In experiments on ScBO3 (R-3c), a = 4.759, c = 15.321 Å. At the PBE level, calcite-type scandium borate shows a unit-cell parameter a of 4.793 angstrom and a length of lattice vector c of 15.46 angstrom.

At the PBE level, a substitutional Ag impurity at the Pd site (Ag(Pd)) in Sr2Pd2In (space group C2/c, monoclinic) (dopant: Ag, 25%) shows a unit-cell parameter a of 10.73 angstrom, a unit-cell edge length b of 6.130 angstrom, a length of lattice vector c of 8.491 angstrom, an average of the 3 shortest interatomic distances from the doping site of 2.886 angstrom and a relative change in mean atomic volume of 2.852 %.